Band gap: calculated and measured

Mn3AlN (Pm-3m). Calculations give 0.00 eV with DFT-r2SCAN and 0.00 eV with r2SCAN+rVV10. In the lab it is 0 eV (a metal, no gap).

defect chalcopyrite MnGa2Se4. Calculations give 2.06 eV with DFT-r2SCAN, 3.05 eV with GW (G0W0@r2SCAN), 1.24 eV with DFT-PBE, 0.55 eV with DFT (LDA) and 2.70 eV with DFT-HSE06. Experiment gives 2.5 eV (optical gap, at 298 K, from a Tauc plot of absorption, on a single crystal) and 2.67 eV (defective chalcopyrite, single crystal, 0 K, temperature-dependent optical absorption).

Lu2BiO2 (I4/mmm). Calculations give 0.00 eV with DFT-PBEsol, 0.00 eV with r2SCAN+D3(BJ)-ATM, 0.00 eV with DFT-r2SCAN, 0.00 eV with DFT-HSE06 and 0.00 eV with DFT (LDA). In the lab it is 0 eV (ThCr2Si2 type, a metal, no gap).

LuNi4P2 (P42/mnm). Calculations give 0.00 eV with DFT-PBEsol, 0.00 eV with DFT-r2SCAN, 0.00 eV with DFT (LDA), 0.00 eV with SCAN and 0.00 eV with DFT-PBE. Measurements give 0 eV (a metal, no gap).